Calculated properties

FeAs2O in Pmc21, -1.2% [100] uniaxial strain by HSE06+D3(BJ) -> theoretical bandgap energy 1.65 eV
Co2AlSi in Fm-3m, biaxially strained by -0.8% in the (110) plane by HSE06 hybrid DFT -> volume per atom 10.7 Å3/atom
Pt3Sb in P63/mmc by r2SCAN+D3(BJ)+SOC -> formation energy from the elements -0.07 eV/atom
delafossite AgInO2 in R-3m, -3% [11-20] uniaxial strain, lateral dimensions fixed by r2SCAN meta-GGA -> E(ε) − E(0) 7.906 meV per atom, uniaxial tensile stress (negative in compression) -5.895 GPa
ZrVGe in P4/nmm by r2SCAN meta-GGA -> volume per atom 16.8 Å3/atom
ordered ZnYCuAs1.5P0.5 in Cm, biaxially strained by -2% in the (001) plane by r2SCANh+SOC -> theoretical minimum direct energy gap 0.267 eV, E(ε) − E(0) 6.951 meV per atom, mean in-plane stress σ∥ (positive = tensile) -3.026 GPa
BaVNiP2 in I-4m2, ε_biax = +1.6% in the (110) plane, all other strains zero by DFT (PBEsol) -> lowest Γ-point phonon frequency excluding acoustic modes (imaginary reported as negative) 78.49 cm⁻¹
ordered NaBa0.5Sr0.5As in P-4m2 by DFT (PBEsol) -> CBM effective mass 0.18 m_0
ordered Cd0.25Zn0.75S in R3m by PET-MAD-S 1.6 (machine-learned potential) -> volume per atom 21.0 Å3/atom
SrZrO3 in Imma by MACE-MPA-0 (machine-learned potential) -> volume per atom 14.4 Å3/atom; vs expt.: SrZrO3 (Pnma): volume 13.79 Å³/atom (diffraction)
NbRh2Zn in I4/mmm by PET-OMat-S (machine-learned potential) -> second-order elastic constant C44 92.92 GPa, νH 0.346, polycrystalline P-wave velocity 5.417 km s⁻¹, vt (polycrystal) 2.631 km s⁻¹, Debye temperature derived from elastic moduli 357.2 K
Hf4NbWAl6 in C2/m by HSE06 hybrid DFT (remark: without LO-TO splitting) -> maximum zone-center phonon frequency (no LO-TO splitting) 326 cm⁻¹
ordered TiPtGe0.5Sn0.5 in R3m by HSE06 hybrid DFT -> theoretical bandgap energy 1.37 eV
MgHf2Au3 in P4/mmm by DFT (PBEsol) -> average DOS within approximately ±0.2 eV of the Fermi level 0.748 states/eV per atom
ZnZrO3 in R3c by DFT (PBEsol) -> lowest Γ-point phonon frequency excluding acoustic modes (imaginary reported as negative) 88.24 cm⁻¹, average high-frequency dielectric constant 5.059, long-wavelength index of refraction (isotropic average) 2.249, optical anisotropy Δn (ne − no) -0.037
Mo5Pt in Cmmm by PET-OMat-S (machine-learned potential) -> formation energy from the elements 0.03 eV/atom